NbVC₂ [#59], m/n superlattice, m = 4, n = 4 / DFT-HSE06 / computed VBM–CBM gap: 0.00 eV
Ta₅Nb₅Mn₂ [#47], m/n superlattice, m = 1, n = 1 / MS-PBEl / computed VBM–CBM gap: 0.00 eV
Sc2HfZrN4 [P4/mmm], 1 + 1 superlattice / DFT-HSE06 / computed VBM–CBM gap: 0.00 eV
Sc₃CuPt [#13], m/n superlattice, m = 2, n = 2 / DFT-HSE06 / computed VBM–CBM gap: 0.00 eV
La₂Y₂GePTe₂ [#65], m/n superlattice, m = 1, n = 1 / DFT-HSE06 / computed VBM–CBM gap: 0.00 eV
Hf₂Au₂InGa [#160], m/n superlattice, m = 1, n = 1 / DFT-HSE06 / computed VBM–CBM gap: 0.70 eV
LaAuCuGa₂ [#129] / WC / computed VBM–CBM gap: 0.00 eV
BSe, 2D form / mBEEF / computed VBM–CBM gap: 3.23 eV
L10 TiIr / DFT-HSE06 / computed VBM–CBM gap: 0.00 eV [observed: TiIr (phase not stated): band gap = 0 eV (a metal, no gap)]
rutile (TiO₂) / DFT-HSE06 / computed VBM–CBM gap: 3.42 eV [observed: band gap = 3.05 eV (rutile)]
MnFeW₂P₄ [#187], m/n superlattice, m = 2, n = 2 / DFT-r2SCAN / computed VBM–CBM gap: 0.00 eV
Cr4BC [P4/nbm], 1 + 1 superlattice / HSE12 / computed VBM–CBM gap: 0.00 eV
BaCaPt₄Bi₂Sb₂ [#6], m/n superlattice, m = 1, n = 1 / DFT-r2SCAN / computed VBM–CBM gap: 0.00 eV
MnTe [#225] / DFT-HSE06 (remark: not the ground state) / computed VBM–CBM gap: 0.00 eV [observed: MnTe (P63/mmc): band gap = 1.27 eV]
CsBiS₂ [#160] / DFT-HSE06 / computed VBM–CBM gap: 1.81 eV [observed: CsBiS2 (β, CsSbS2 type, P21/c): band gap = 1.43 eV]
Cr₂FeGa [#71] / DFT-r2SCAN / computed VBM–CBM gap: 0.00 eV